Calculated properties

[PBE] C15 NdIr2: E_form = -0.68 eV/atom [observed: formation enthalpy -202.8 kJ/mol (powder, direct synthesis calorimetry)]
[PBE+D3] alpha-MoSi2: E_form = -0.63 eV/atom [observed: formation enthalpy -130 kJ/mol, or -0.449 eV/atom]
[r2SCAN+rVV10, corrected for spin-orbit coupling] ZrGeTe4 (Cmc21): E_form = -0.59 eV/atom
[LDA] CaI2 (P-3m1): E_form = -1.65 eV/atom [observed: formation enthalpy -127.8 kcal/mol (CdI2 type, 298 K)]
[r²SCAN] CsBa2SnS4Cl (P21/c): E_form = -1.82 eV/atom
[PBE0] Ag3PO4 (P-43n): E_form = -1.17 eV/atom [observed: formation enthalpy -1005 kJ/mol (298 K)]
[BEEF-vdW] isoferroplatinum (FePt3): E_form = -0.21 eV/atom [observed: formation enthalpy -82.78 kJ/mol (high-temperature direct synthesis calorimetry)]
[HSE06+D3] beta-RuP4 (P-1): E_form = -0.68 eV/atom
[r2SCAN+D4] akimotoite (MgSiO3) (R-3): E_form = -3.02 eV/atom [observed: formation enthalpy -1490 kJ/mol (ilmenite, 298 K)]
[revPBE+D3] SrSn2Se4 (Fdd2) (remark: it relaxed far from the starting structure): E_form = -0.83 eV/atom
[B3LYP] Ba2B6O9(OH)4 (P21): E_form = -2.44 eV/atom
[MACE-MPA-0 (a learned potential that was trained on PBE), at its own relaxed structure and not DFT's] cubic perovskite CaTiO3: E_form = -3.02 eV/atom [observed: CaTiO3 (Pnma): formation enthalpy -1660 kJ/mol (298 K)]
[BEEF-vdW] Zr2Ag (I4/mmm): E_form = -0.09 eV/atom
[optB88-vdW] rock-salt CaS (Fm-3m): E_form = -2.39 eV/atom [observed: formation enthalpy -480 kJ/mol (298 K)]
[LDA] MoF5 (C2/m): E_form = -2.64 eV/atom [observed: formation enthalpy -1385 kJ/mol, or -2.392 eV/atom]
[MS2] B1 CsH: E_form = -0.26 eV/atom [observed: formation enthalpy -55 kJ/mol]